rMS-RPBEl run on C9Fe3O9Te2 [P-1, triclinic], under an applied pressure of 1 GPa finished: calculated smallest direct gap = 1.966 eV
rev-vdW-DF2 run on ordered WSe1.25S0.75 [Cm, monoclinic], -0.75% uniaxial strain parallel to [010] finished: calculated smallest direct gap = 1.277 eV
r2SCAN+rVV10 run on Sn2As2Te5 [P-3m1, trigonal], -0.5% equibiaxial strain in (0001) finished: calculated smallest direct gap = 0.205 eV
mBJ run on Lu2Si2S7 [C2/m, monoclinic] finished: calculated smallest direct gap = 2.814 eV
r²SCAN run on hexaindium heptasulfide [P2_1/m, monoclinic], -0.8% uniaxial strain parallel to [010] finished: calculated smallest direct gap = 0.470 eV [experiment: unstrained In6S7 (P21/m): band gap 0.75 eV (intrinsic dark conductivity)]
r²SCAN run on PdSnF6 [R-3m, rhombohedral], in the unit cell of PdPbF6 finished: calculated smallest direct gap = 1.558 eV
r²SCAN run on CBrN [Pmmn, orthorhombic], +0.8% equibiaxial strain in (010) finished: calculated smallest direct gap = 5.567 eV
rVV10 run on C4H12F4O2Te2Sn2 [P-1, triclinic] finished: calculated smallest direct gap = 3.182 eV
HSE03 run on α-rhombohedral elemental boron finished: calculated smallest direct gap = 2.243 eV, hole mass (harmonic mean over directions) = 0.270 m_e [experiment: B (amorphous): smallest direct gap 1.38 eV (film, from spectral dependence of imaginary permittivity, optical constants); B (β-rhombohedral, R-3m): hole mass 1.8 m_e]
HSE run on KLiNb2S6 [R3, rhombohedral], +1% equibiaxial strain in (10-10) finished: calculated smallest direct gap = 2.111 eV
B1WC run on CCl3F [Pnma, orthorhombic], under an applied pressure of 6 GPa finished: calculated smallest direct gap = 6.473 eV
HSE06+D3(BJ) run on Sc2CF2 [R-3m, rhombohedral] finished: calculated smallest direct gap = 2.353 eV
DFT-LDA run on α-Bi2O3 [P21/c], +4.5% biaxial strain in the (001) plane finished: calculated smallest direct gap = 2.500 eV [experiment: unstrained Bi2O3 (β, tetragonal, P-421c): band gap 2.58 eV]
MGGAC run on moganite (silicon dioxide), -3% uniaxial strain parallel to [100] finished: calculated smallest direct gap = 7.372 eV [experiment: unstrained SiO2 (P42/mnm): optical gap 8.75 eV (single crystal, 290 K, optical absorption threshold)]
HSE run on iron digermanide [P4_2/mnm, tetragonal] finished: calculated smallest direct gap = 1.331 eV, hole mass (harmonic mean over directions) = 0.202 m_e
PBEsol0 run on Be4Zn2Se5Te [P3m1, trigonal], -0.5% equibiaxial strain in (0001) finished: calculated smallest direct gap = 3.466 eV
B3LYP run on Pb6SiO8 [F-43m, cubic] finished: calculated smallest direct gap = 3.872 eV
HSE run on CaLaAgSe3 [P2_1/m, monoclinic] finished: calculated smallest direct gap = 1.656 eV, median energy of the optical transitions = 5.742 eV
HSE06+D3 run on FeN3O3Br [P6_3mc, hexagonal], under an applied pressure of 2 GPa finished: calculated smallest direct gap = 2.393 eV
HSE run on Pb3Sn2ZnS6 [C2/m, monoclinic] finished: calculated smallest direct gap = 0.741 eV, hole mass (harmonic mean over directions) = 0.180 m_e
HSE run on PbMgSn2S4 [Cmmm], on the lattice of PbMgSn2Se4 finished: calculated smallest direct gap = 0.224 eV
HSE run on Sn2HfO4 [P4_2/mbc, tetragonal] finished: calculated smallest direct gap = 2.718 eV, shear modulus (Hill average) = 22.25 GPa, Young's modulus (Hill average) = 59.67 GPa, elastic constant C11 = 70.71 GPa, elastic constant C12 = 64.38 GPa, elastic constant C13 = 31.69 GPa
SCAN+rVV10 run on Al6GaP4As3 [R3m, rhombohedral], +1.6% equibiaxial strain in (0001) finished: calculated smallest direct gap = 1.793 eV
r2SCAN50 run on Li2ZnTi3O8 [P2_13, cubic] finished: calculated smallest direct gap = 8.451 eV